Calculated properties

| compound | space group | system | experiment | theory | volume [Å³/atom] |
|---|---|---|---|---|---|
| SnNa2O3 | C2/c, #15 | - | - | r2SCAN | 14.6 |
| NbRb2SeBrCl4 | I4mm, #107 | - | - | PBEsol | 29.1 |
| PbV5 | Cmmm, #65 | - | - | HSE06 | 14.6 |
| Ga2Al3P5 | Imm2 | - | - | GFN1-xTB (tight binding) | 21.8 |
| NbNaRb2O4 | I-42m, #121 | - | - | PBEsol | 20.7 |
| SnZnPAs | R3m, #160 | - | - | r2SCAN+D3(BJ)-ATM | 23.6 |
| MgLa2Ca | P4/mmm, #123 | - | - | mBEEF | 36.4 |
| Ni3PtSi2 | P4mm, #99 | - | - | MACE-MPA-0 (machine-learned potential) | 12.2 |
| Zn3PbTe4 | P-43m, #215 | - | - | TM | 32.2 |
| RbReCl6 | R-3 | -1% biaxial strain in the (10-10) plane | - | r2SCAN | 26.8 |
| rhombohedral S | - | pressurized to 2 GPa | S (R-3) at ambient pressure: volume 23.56 Å³/atom (183 K, diffraction) | vdW-DF3-opt1 | 19.8 |
| Ni3Mo2NbTi6 | Cmmm, #65 | - | - | r2SCAN | 14.8 |
| SrMg2PtSn | Fmm2 | - | - | PET-MAD-S 1.6 (machine-learned potential) | 24.7 |
| Au2KRbSeS | Amm2, #38 | -1% (001) biaxial strain | - | SCAN+rVV10 | 28.9 |
| Fe2LaSi2 | I4/mmm, #139 | - | - | CHGNet 0.3.0 (machine-learned potential) | 16.6 |
| Hf3TaC | Pm-3m | - | - | WC | 17.9 |
| Zr3SSe5 | P3m1, #156 | - | - | rVV10 | 25.5 |
| Al5Ti | C2/m, #12 | - | - | optB86b-vdW | 16.3 |
| AlAu2Sr | R-3m, #166 | - | - | PET-MAD-S 1.6 (machine-learned potential) | 23.6 |
| Ag3Rb3Sb2 | R-3m, #166 | - | - | PET-OMat-S+D3(BJ) (machine-learned potential) | 32.6 |
| Ca3Sr2BaAs6 | R32, #155 | - | - | PBEsol | 28.8 |
| beta-Ga2O3 | C2/m | +2% biaxial strain in the (001) plane | unstrained Ga2O3 (C2/m): volume 10.44 Å³/atom (273 K, diffraction) | SevenNet-l3i5 (machine-learned potential) | 11.3 |
| ordered Ge0.25Si0.75 | C2/m, #12 | - | - | GFN1-xTB (tight binding) | 22.5 |
| Sc2InAl2N5 | R3m | - | - | LDA | 10.1 |
| HfBaSb2 | C2/m, #12 | - | - | PBEsol | 30.9 |
| zinc-blende AlP | F-43m, #216 | +1.5% (111) biaxial strain | - | optPBE-vdW | 21.5 |
| InZnLuY | I4/mmm, #139 | - | - | r2SCAN+rVV10+SOC | 23.2 |
| SnGaAlMgAs4 | I-4, #82 | pressurized to 2 GPa | - | MACE-MPA-0 (machine-learned potential) | 25.2 |
| K2CsOI | P4/mmm, #123 | - | - | r2SCAN+D4 | 33.5 |
| AlGa4N4As | I-4m2, #119 | pressurized to 10 GPa | - | HSE12 | 12.2 |
| β-NaN3 | - | - | - | TPSS | 15.4 |
| CuFr5O2Te | P4/mmm, #123 | - | - | r2SCAN | 40.3 |